First-principles data

When IrRh2Zn [I4/mmm] is calculated with DFT (r2SCAN), the lattice constant a is 3.816 Å and the lattice constant c is 7.561 Å.

We ran r2SCAN+rVV10 on a nickel atom occupying a chromium lattice site (Ni_Cr) in CrGaSe3 [Cc] (sublattice concentration 1/6) and found that its lattice constant a is 3.776 Å, its lattice constant b is 19.05 Å, its lattice constant c is 6.145 Å, its mean distance from the doped site to its 6 nearest neighbours is 2.512 Å and its change in volume per atom is -1.190 %.

We ran hybrid DFT (HSE06) on SrSbO2Cl [Cmcm] and found that its lattice constant a is 5.681 Å, its lattice constant b is 12.23 Å, its lattice constant c is 5.444 Å, its density is 4.861 g/cm³, its mean distance to the nearest neighbour is 2.376 Å and its shortest distance between two atoms is 2.074 Å.

When Ti substituting for V in CaV2O6 [C2/m] (1 in 6) is calculated with DFT (PBEsol), the lattice constant a is 10.66 Å, the lattice constant b is 3.632 Å, the lattice constant c is 7.206 Å, the mean distance from the doped site to its 5 nearest neighbours is 1.890 Å and the change in volume per atom is 1.322 %.

We ran DFT (r2SCAN) on F substituting for S in Pb3SSeTe [C2/m] (1 in 6) and found that its lattice constant a is 14.60 Å, its lattice constant b is 4.428 Å, its lattice constant c is 12.47 Å, its mean distance from the doped site to its 6 nearest neighbours is 3.095 Å and its change in volume per atom is -0.237 %.

When BaGa [P63/mmc] is calculated with DFT (r2SCAN), the lattice constant a is 5.712 Å and the lattice constant c is 5.119 Å.

When a scandium atom occupying a calcium lattice site (Sc_Ca) in Ca4AlSn3 [C2/c] (sublattice concentration 1/16) is calculated with DFT (r2SCAN), the lattice constant a is 13.51 Å, the lattice constant b is 12.12 Å, the lattice constant c is 5.938 Å, the mean distance from the doped site to its 15 nearest neighbours is 3.540 Å and the change in volume per atom is -1.370 %.

We ran DFT (r2SCAN) on CeCoC2 [Cc] and found that its lattice constant a is 5.263 Å, its lattice constant b is 5.265 Å, its lattice constant c is 7.359 Å, its density is 7.396 g/cm³, its mean distance to the nearest neighbour is 1.839 Å and its β of the conventional cell is 100.8 °. Experiment gives it b = 5.386 Å (diffraction, on the paper's own axes).

When In15FeSe16 [P3m1] is calculated with r2SCAN+D3(BJ), the lattice constant a is 8.026 Å and the lattice constant c is 16.90 Å.

We ran DFT (r2SCAN) on a beryllium atom occupying an oxygen lattice site (Be_O) in 2H-barium nickelate (sublattice concentration 1/18) and found that its lattice constant a is 5.652 Å, its lattice constant c is 4.916 Å, its mean distance from the doped site to its 2 nearest neighbours is 1.418 Å and its change in volume per atom is 2.685 %.

We ran DFT (r2SCAN) on LaCoAl [Pbcm] and found that its lattice constant a is 5.667 Å, its lattice constant b is 7.695 Å, its lattice constant c is 5.436 Å, its density is 6.300 g/cm³, its mean distance to the nearest neighbour is 2.628 Å and its shortest distance between two atoms is 2.498 Å.

We ran DFT (r2SCAN) on SrCa3O4 [Pm-3m] and found that its lattice constant a is 4.901 Å.

When Ga substituting for Zn in ZnWO4 [P2/c] (1 in 4) is calculated with DFT (r2SCAN), the lattice constant a is 4.641 Å, the lattice constant b is 5.689 Å, the lattice constant c is 4.925 Å, the mean distance from the doped site to its 6 nearest neighbours is 2.020 Å and the change in volume per atom is -1.096 %.

We ran DFT (r2SCAN) on Al6As5Sb [R3] and found that its lattice constant a is 7.036 Å and its lattice constant c is 20.06 Å.

When a nitrogen atom occupying a boron lattice site (N_B) (next to 6 B) in rhombohedral B13C2 (1.92% N doping) is calculated with DFT (r2SCAN), the lattice constant a is 5.622 Å, the lattice constant c is 12.09 Å, the mean distance from the doped site to its 6 nearest neighbours is 1.783 Å and the change in volume per atom is -0.774 %.

When CrRh2Co [I4/mmm] is calculated with DFT (r2SCAN), the lattice constant a is 3.892 Å, the lattice constant c is 6.988 Å, the density is 9.938 g/cm³, the mean distance to the nearest neighbour is 2.615 Å and the shortest distance between two atoms is 2.615 Å.